Calculated properties

tantalum (Im-3m) | GGA-PBEsol | volume per atom: 17.7 Å³/atom [measured: volume 18.06 Å³/atom (diffraction)]
AlGa2In2N5 (C222_1), [010] axis strained uniaxially by -1% | GFN1-xTB (tight binding) | energy difference ΔE with respect to the unstrained lattice: 0.326 meV per atom | uniaxial stress (tension positive): -0.737 GPa
hexagonal boron nitride, [11-20] axis strained uniaxially by -1% | rev-vdW-DF2 (remark: doubtful) | hole effective mass (harmonic mean over directions): 0.938 m_0
anatase-type zirconia | GGA-PBE | volume per atom: 14.7 Å³/atom [measured: ZrO2 (P21/c): volume 11.74 Å³/atom (diffraction)]